Computed values

## orthorhombic arsenic, 2D form, 5 monolayers
r2SCAN+D3(BJ) results
mean distance to the closest neighbouring atom: 2.470 angstrom
thickness between the outermost atoms: 24.56 angstrom
average interlayer distance d: 5.545 angstrom

## cubic perovskite strontium titanate
DFT-HSE06 results
theoretical maximum bandgap in the neighbourhood of the Fermi energy: 3.241 eV
theoretical energy of the lowest unoccupied state relative to the highest occupied state: 3.241 eV
observed: band gap 3.2 eV (cubic perovskite)

## Co3Pt2Cu3 (P4mm)
MACE-MPA-0 (machine-learned potential) results
formation energy per atom: -0.07 eV/atom

## Cu3TeS3Cl (R3m), Br_Cl, sublattice concentration 1/4
rev-vdW-DF2+U results
theoretical maximum bandgap in the neighbourhood of the Fermi energy: 1.257 eV
theoretical energy of the lowest unoccupied state relative to the highest occupied state: 1.257 eV

## demicheleite-(Cl) (BiSCl) (Pnma), neutral H interstitial, 24-atom cell
PBEsol+D3 results
theoretical maximum bandgap in the neighbourhood of the Fermi energy: 1.450 eV
theoretical energy of the lowest unoccupied state relative to the highest occupied state: 0.000 eV
observed: undoped BiSCl (Pnma): band gap 1.89 eV (experimental value quoted from Springer Materials)

## gallium antimonide (P3m1)
DFT-PBEsol results
length of lattice vector a: 4.307 angstrom
c-axis length: 7.100 angstrom

## Hf3Sb (P6_3/mmc), Pb_Sb, sublattice concentration 1/6
DFT-PBE results
substitutional energy: 0.88 eV

## wurtzite SiGe (11-20) surface (P6_3mc), H-terminated 11.9 Å slab
DFT-r2SCAN results
E_vac − E_VBM: 4.60 eV

## W2MoN3 (P3m1), neutral W vacancy (site 1 of 4), 48-atom cell
DFT-PBE results
D(E) averaged from about 0.4 eV below to about 0.4 eV above E_F: 0.620 states/eV per atom

## Pb5Se3Te2 (1 0 0) surface (C2/m), 12.7 Å slab
DFT-PBEsol results
surface formation energy: 0.40 J/m2

## α-silicon nitride, C_N (site 4 of 4), sublattice concentration 1/16
DFT (LDA) results
net μ_spin per cell: 1 μ_B
maximum local spin moment: 0.344 μ_B

## alpha-GeSe (Pnma), sheet, 1 layer
HSE06@PBE results
theoretical minimum vertical band gap: 1.607 eV
observed: GeSe (Pnma): smallest direct gap 1.52 eV (nanostructure, 4 layers, diffuse reflectance)